Simulation summary

SiC (I2₁2₁2₁, #24), -1% biaxial strain in the (001) plane / hybrid DFT (HSE06) / calculated bandgap: 0.2 eV [lab value: unstrained SiC (phase not stated): band gap = 3.23 eV (one of several polytypes)]
InSiCN (P3m1, #156) / DFT-PBEsol / calculated direct band gap: 1.548 eV
Al2Se2Te (Immm) / DFT (LDA) / volume: 23 Å³ per atom
TiAg₂Au (I4/mmm, #139) / WC (remark: without LO-TO splitting) / highest Γ-point phonon frequency: 223 1/cm
ScVO₄ (P2/c, #13) / hybrid DFT (HSE06) / calculated direct band gap: 3.533 eV [lab value: ScVO4 (I41/amd): optical gap = 3.49 eV (77 K, lowest band of the luminescence excitation spectrum)]
Mg₂Cd₂SSe₂Te (Amm2, #38) / HSE12s / calculated bandgap: 2.0 eV
Mo₂B₃ (Imm2, #44) / SevenNet-l3i5 (machine-learned potential) / wavenumber of the lowest-lying optical phonon at the Brillouin zone centre (negative if imaginary): 150.9 1/cm
Sr₂IrRuFe₂Si₄ (C222, #21) / DFT-PBEsol / ΔEf: -0.6 eV/atom
SnTiSiGeO7 (P1) / MACE-MPA-0 (machine-learned potential) / wavenumber of the lowest-lying optical phonon at the Brillouin zone centre (negative if imaginary): 77.36 1/cm
HfRhNiSn (F4̄3m, #216) / RPA@r²SCAN (remark: doubtful: it includes the strain energy of another functional's geometry) / ΔEf: -0.6 eV/atom
Sn₃SeS₅ (P3m1, #156), -0.75% biaxial strain in the (0001) plane / PET-MAD-S 1.6+D3(BJ) (machine-learned potential) / wavenumber of the lowest-lying optical phonon at the Brillouin zone centre (negative if imaginary): 21.19 1/cm
TiMoIr₃Co₃ (P4̄m2, #115) / hybrid DFT (HSE06) / calculated bandgap: 0.0 eV
IrCoGeSi (Pmn2₁, #31) / PET-OMat-S (machine-learned potential) (remark: doubtful: it relaxed to a cell whose proportions differ from the given one's by over 8%; without LO-TO splitting) / highest Γ-point phonon frequency: 432 1/cm
W₅Mo (P3̄m1, #164), on the lattice of Ta5Mo / HSEsol+SOC / calculated bandgap: 0.0 eV
Ag2ScAlO4 (P-6m2), 2 + 2 superlattice / PET-OMat-S+D3(BJ) (machine-learned potential) / volume: 12 Å³ per atom
LiSrP (P6₃/mmc, #194), on the lattice of LiSrAs / hybrid DFT (HSE06) / calculated direct band gap: 2.147 eV / median of the optical transition energies: 4.639 eV
TiSi2C3 (I-4m2), +1.5% uniaxial strain along [001] / PBEsol on HSE06 bands with spin–orbit coupling (remark: doubtful) / directionally averaged hole mobility at room temperature: 269.4 cm²/Vs / hole mobility along the stress direction at room temperature: 345.4 cm²/Vs / mean hole mobility transverse to the applied stress at room temperature: 231.4 cm²/Vs
RuIrCu (P4/nmm) / DFT-PBEsol / DOS within ~0.2 eV of EF: 0.753 states/eV per atom / arithmetic mean of the Voigt and Reuss shear moduli: 149.7 GPa / Young's modulus (Voigt–Reuss–Hill average): 379.5 GPa / C11: 534.6 GPa / C12: 144.2 GPa / C13: 199.0 GPa
4H-GeC / PBEsol on HSE06 bands with spin–orbit coupling / 300 K electron mobility averaged over x, y and z: 461.7 cm²/Vs / 300 K electron mobility parallel to the basal plane: 511.0 cm²/Vs / electron mobility parallel to c at room temperature: 363.2 cm²/Vs / directionally averaged hole mobility at room temperature: 270.0 cm²/Vs / μh in the basal plane at room temperature: 286.6 cm²/Vs / μh along c at room temperature: 236.8 cm²/Vs
BeO (F4̄3m, #216), -3% biaxial strain in the (001) plane / GLLB-SC / calculated direct band gap: 11.42 eV [lab value: unstrained BeO (P63mc): band gap = 10.5 eV]
Bi₂GaO₄F (C2/m, #12) / SevenNet-0 (machine-learned potential) / volume: 13 Å³ per atom
Mg₂ZnCdIn₂ (P4̄m2, #115) / DFT (r2SCAN) / DOS within ~0.4 eV of EF: 0.329 states/eV per atom / largest normal-mode wavenumber at the simulation cell's Brillouin-zone center: 216.4 1/cm
Al₄P₂AsSb (I4̄, #82) / PET-OMAD-S (machine-learned potential) / K0: 69 GPa
Sr4SbPBr2 (I-4m2) / DFT (LDA) / K0: 34 GPa
Mg3Pd2Ag3 (P-62m) / SevenNet-0 (machine-learned potential) / C44: 21.92 GPa / Poisson's ratio (Hill): 0.358 / polycrystalline longitudinal sound velocity: 3.892 km/s / speed of sound (shear waves, polycrystal): 1.830 km/s / θD^el: 234.4 K
Y2Ag2Te (P-6m2), on the lattice of Y2Cu2Te / HSEsol / calculated bandgap: 0.0 eV
half-Heusler HfIrBi (F-43m) / DFT (r2SCAN) / ΔEf: -0.7 eV/atom
AlYSn₂ (I4/mmm, #139) / PET-OMat-S (machine-learned potential) / ΔEf: -0.4 eV/atom
Au₂PtZn₄ (R3̄m, #166) / DFT-PBEsol / ΔEf: -0.3 eV/atom
Nb₂AuC (R3m, #160) / DFT (r2SCAN) / resistivity ρ at 300 K: 39 μΩ-cm
PtB (P6₃/mmc, #194) / HSEsol / wavenumber of the lowest-lying optical phonon at the Brillouin zone centre (negative if imaginary): 96.61 1/cm
ScSiTe3 (P-31m) / rVV10 / ΔEf: -0.6 eV/atom